Compound & Space group & System & Method & Remark & Result & lab value \\
\hline
NbCs3O8 & I-42m & fixed Rb3NbO8 cell & DFT-PBE & - & average nearest-neighbour interatomic distance 1.885 Å; avg. 1NN shell distance (Cs site) 3.122 Å & - \\
ZrTi9Ge6 & Amm2 & +1.6% biaxial strain in the (010) plane, other dimensions held & DFT-PBEsol & - & average nearest-neighbour interatomic distance 2.609 Å; minimum first-shell distance around Zr 2.670 Å; maximum first-shell Zr–neighbour separation r_max 3.250 Å & - \\
HfGe2SiO8 & P3 & +2.4% biaxial strain in the (0001) plane, other dimensions held & HSE06@PBE & - & computed lowest direct band-gap energy E_dir 5.216 eV & - \\
MoWSe2Te2 & P-6m2 & - & SevenNet-0+D3(BJ) (machine-learned potential) & - & bulk modulus 63 GPa & - \\
CoTiSi & P-62m & - & rSCAN & doubtful: it includes the strain energy of another functional's geometry & ΔHf -0.74 eV atom⁻¹ & - \\
C15 NbCo2 & Fd-3m & -1.5% biaxial strain in the (110) plane & DFT-PBE & - & density ρ 9.405 g/cm3; average nearest-neighbour interatomic distance 2.477 Å; minimum first-shell distance around Nb 2.734 Å; maximum first-shell Nb–neighbour separation r_max 2.906 Å; ε⊥ (normal to the (110) plane) 1.197 % & - \\
PbSrF4 & P4/nmm & - & optB88-vdW & - & effective mass of electrons 0.62 m_e & - \\
CrOsO6 & P4/mbm & - & PET-OMat-S (machine-learned potential) & - & atomic volume 12.8 Å3/atom & - \\
ordered Ga0.375Al0.625N & P3m1 & P3m1-type order, 12% pairs of dissimilar atoms & PET-MAD-S 1.6 (machine-learned potential) & - & energy per atom referenced to the P3m1-ordered phase with 38% unlike pairs 0.651 meV/atom & - \\
α-Zr2N2S & - & biaxial ε∥ = +1.2%, (11-20) plane & DFT-PBEsol & - & lattice parameter a 3.618 Å; c-axis length 6.447 Å; density ρ 5.573 g/cm3; average nearest-neighbour interatomic distance 2.259 Å; minimum first-shell distance around N 2.121 Å; maximum first-shell N–neighbour separation r_max 2.182 Å & unstrained Zr2N2S (P-3m1): a = 3.605, c = 6.412 Å (diffraction) \\
ordered CdS0.75Se0.25 & P-43m & [110] axis strained uniaxially by +1% & DFT-PBE & - & density ρ 4.792 g/cm3; average nearest-neighbour interatomic distance 2.589 Å; minimum first-shell distance around Cd 2.579 Å; maximum first-shell Cd–neighbour separation r_max 2.663 Å; average strain perpendicular to the loading direction -0.351 % & - \\
In2Te3 & Immm & - & PBE+D3(BJ) & - & D(EF) 0.520 states/eV per atom; relative energy E_rel (reference: R-3m structure) 35.16 meV/atom & - \\
NbP & Fm-3m & - & revPBE & - & ΔHf -0.62 eV atom⁻¹ & - \\
Y2AsPO8 & I-4m2 & - & PW91 & - & computed lowest direct band-gap energy E_dir 4.345 eV & - \\
Au2PbPBi & Amm2 & - & DFT-PBE & - & atomic volume 28.9 Å3/atom & - \\
LiKO8I2 & R-3m & under 2.5 GPa pressure & DFT-PBE & doubtful & hole effective mass mh* harmonically averaged over directions 2.208 m_e & - \\
WVC2 & P3m1 & fixed TaWC2 cell & DFT-r2SCAN & - & D(EF) 0.687 states/eV per atom; mean Fermi velocity ⟨vF⟩ 3.158 10⁵ m/s & - \\
Ga2InAs3 & P3m1 & - & DFT-PBEsol & - & atomic volume 24.6 Å3/atom & - \\
ZnSiN2 & P-6m2 & - & rev-vdW-DF2 & - & density ρ 4.149 g/cm3; average nearest-neighbour interatomic distance 1.834 Å; lattice parameter a 3.177 Å; c-axis length 5.562 Å; mean Si-site bond distance (CN = 3) 1.834 Å & - \\
3C-SiC & - & biaxial ε∥ = -1%, (111) plane & DFT-PBEsol & - & computed lowest direct band-gap energy E_dir 4.382 eV & unstrained SiC (3C, F-43m): smallest direct gap 6.0 eV (298 K) \\
PtNi2 & Cmcm & - & DFT-r2SCAN & - & net spin moment 0.64 μB per atom & - \\
WS2 & P63/mmc & (0001)-plane biaxial strain: +1.6%, cell clamped out of plane & PBE+D3(BJ) & without LO-TO splitting & ω_max(Γ) 430 cm⁻¹ & WS2 (P63/mmc): highest zone-centre phonon 438 cm⁻¹ (at 300 K, by infrared reflectance, on a pressed pellet) \\
Sr3AsSb & Pm-3m & under 0.5 GPa pressure & revTPSS & - & effective mass of electrons 0.05 m_e & - \\
Cu5Tl3O4 & C2 & - & PBEsol+D3(BJ) & doubtful: it includes the strain energy of another functional's geometry & ΔHf -0.31 eV atom⁻¹ & - \\